HfTa2Pt2S10 [No. 12] (under 4.5 GPa pressure) was studied in rev-vdW-DF2, where its reflectance at 589 nm equals 40.05 %, its refractive index at 589 nm equals 3.287, its extinction coefficient at 589 nm equals 1.885, its refractive index at 193 nm equals 2.219 and its extinction coefficient at 193 nm equals 1.695.
Within r2SCAN, ZrPt6Cu [No. 123] (under 4 GPa pressure) is found to have a reflectance at 589 nm of 58.87 %, a refractive index at 589 nm of 4.448, an extinction coefficient at 589 nm of 3.684, a refractive index at 193 nm of 1.303 and an extinction coefficient at 193 nm of 1.888.
Nb5Mo3 [No. 123] (under 20 GPa pressure) was studied in PBEsol, where its reflectance at 589 nm equals 59.68 %, its refractive index at 193 nm equals 0.994 and its extinction coefficient at 193 nm equals 3.110.
Cu3SbTe4 [No. 215] was studied in SOGGA, where its reflectance at 589 nm equals 42.67 %, its refractive index at 589 nm equals 2.915, its extinction coefficient at 589 nm equals 2.238, its refractive index at 193 nm equals 1.454 and its extinction coefficient at 193 nm equals 1.875.
Zr2Al3 [No. 43] (biaxially strained by -3% in the (001) plane) was studied in LAK, where its reflectance at 589 nm equals 50.28 %, its refractive index at 589 nm equals 3.375, its extinction coefficient at 589 nm equals 2.831, its refractive index at 193 nm equals 1.805 and its extinction coefficient at 193 nm equals 2.600.
Within PBEsol, PdPt2AgO6 [No. 65] (biaxially strained by +1.6% in the (001) plane) is found to have a reflectance at 589 nm of 42.53 %, a refractive index at 589 nm of 3.779, an extinction coefficient at 589 nm of 1.862, a refractive index at 193 nm of 1.589 and an extinction coefficient at 193 nm of 1.448.
Within TASK, NiGe [P63/mmc] is found to have a reflectance at 589 nm of 51.16 %, a refractive index at 589 nm of 2.606, an extinction coefficient at 589 nm of 2.888, a refractive index at 193 nm of 1.172 and an extinction coefficient at 193 nm of 2.219.
Within rev-vdW-DF2, CaO4 [P2/m] is found to have a reflectance at 589 nm of 10.40 %, a refractive index at 589 nm of 0.544, an extinction coefficient at 589 nm of 0.210, a refractive index at 193 nm of 2.078 and an extinction coefficient at 193 nm of 0.577.
Within SCAN+rVV10, In5GaP3Sb3 [No. 156] is found to have a reflectance at 589 nm of 39.37 %, a refractive index at 589 nm of 4.018, an extinction coefficient at 589 nm of 1.153, a refractive index at 193 nm of 0.987 and an extinction coefficient at 193 nm of 2.329.
Within r²SCAN+D4, As2SSe2 [C2/m] (at 0.5 GPa) is found to have a reflectance at 589 nm of 45.74 %, a refractive index at 589 nm of 4.533, an extinction coefficient at 589 nm of 1.675, a refractive index at 193 nm of 1.291 and an extinction coefficient at 193 nm of 2.057. As measured, As2SSe2 (amorphous) at ambient pressure has a refractive index of 2.7 (at 1550 nm).
Hg3ZnSTe3 [No. 160] was studied in r2SCAN, where its reflectance at 589 nm equals 34.34 %, its refractive index at 589 nm equals 3.463, its extinction coefficient at 589 nm equals 1.086, its refractive index at 193 nm equals 1.797 and its extinction coefficient at 193 nm equals 2.039.
YAu2SnAl [No. 129] was studied in r2SCAN (remark: doubtful), where its reflectance at 589 nm equals 47.65 % and its extinction coefficient at 589 nm equals 2.631.
CsAgBr2Cl [No. 139] was studied in PBEsol (remark: doubtful: two programs disagree under PBEsol), where its reflectance at 589 nm equals 21.45 %.
silver indium sulfide (AgInS2) [No. 33] was studied in HSE06 (remark: doubtful: the k-mesh, or the interpolation on it, may be too coarse), where its reflectance at 589 nm equals 21.42 %, its refractive index at 589 nm equals 2.684 and its extinction coefficient at 589 nm equals 0.302. Measurements on AgInS2 (chalcopyrite, I-42d) find a refractive index of 2.5.
Hf2Ni4ZnGa [No. 164] was studied in WC, where its reflectance at 589 nm equals 47.47 %, its refractive index at 589 nm equals 2.740, its extinction coefficient at 589 nm equals 2.623, its refractive index at 193 nm equals 1.305 and its extinction coefficient at 193 nm equals 2.268.
Within PBEsol, Pb3Hg3S2Te4 [P4mm] is found to have a reflectance at 589 nm of 59.30 %, a refractive index at 193 nm of 1.187 and an extinction coefficient at 193 nm of 1.538.
Within rev-vdW-DF2, TiSe5 [No. 63] (biaxially strained by -1.2% in the (010) plane) is found to have a reflectance at 589 nm of 43.38 %, a refractive index at 589 nm of 2.591, a refractive index at 193 nm of 1.111 and an extinction coefficient at 193 nm of 1.362.
Within GW (G₀W₀@HSE06), carbon monoxide (CO) [No. 62] (under 0.5 GPa pressure) (remark: doubtful: the result may owe much to the strain of another method's geometry) is found to have a reflectance at 589 nm of 1.970 %, a refractive index at 589 nm of 1.327, a refractive index at 193 nm of 1.369 and an extinction coefficient at 193 nm of 0.000. Measurements on CO (P213) find a refractive index of 1.3 (film, at 632.8 nm, 20 K, laser interferometry).
Pt4Cu2InGa [No. 139] was studied in OFR2, where its reflectance at 589 nm equals 57.96 %, its refractive index at 589 nm equals 2.890, its extinction coefficient at 589 nm equals 3.516, its refractive index at 193 nm equals 1.802 and its extinction coefficient at 193 nm equals 1.982.
FeAg3F7 [No. 65] was studied in r2SCAN, where its reflectance at 589 nm equals 10.04 %, its refractive index at 589 nm equals 1.359, its extinction coefficient at 589 nm equals 0.691, its refractive index at 193 nm equals 1.636 and its extinction coefficient at 193 nm equals 0.478.
2H graphite (carbon) was studied in LDA, where its reflectance at 589 nm equals 28.56 %, its refractive index at 589 nm equals 2.609, its extinction coefficient at 589 nm equals 1.258, its refractive index at 193 nm equals 0.893 and its extinction coefficient at 193 nm equals 0.479. In the lab, it shows a refractive index of 2.52 (graphite, at 550 nm, ellipsometry).
Within r²SCAN-L, Hf2ZrN2 [No. 160] (under 2.5 GPa pressure) is found to have a reflectance at 589 nm of 50.44 %, a refractive index at 589 nm of 2.773, an extinction coefficient at 589 nm of 2.854, a refractive index at 193 nm of 2.297 and an extinction coefficient at 193 nm of 1.963.
Within r2SCAN, NiPt [No. 38] (-0.5% strain applied along the [001] axis) is found to have a reflectance at 589 nm of 67.73 %, a refractive index at 589 nm of 2.577, an extinction coefficient at 589 nm of 4.376, a refractive index at 193 nm of 1.284 and an extinction coefficient at 193 nm of 1.610.
Within PBEsol, Ti2Rh2MgZn [No. 12] is found to have a reflectance at 589 nm of 51.87 %, a refractive index at 589 nm of 3.117, an extinction coefficient at 589 nm of 2.992, a refractive index at 193 nm of 1.020 and an extinction coefficient at 193 nm of 1.996.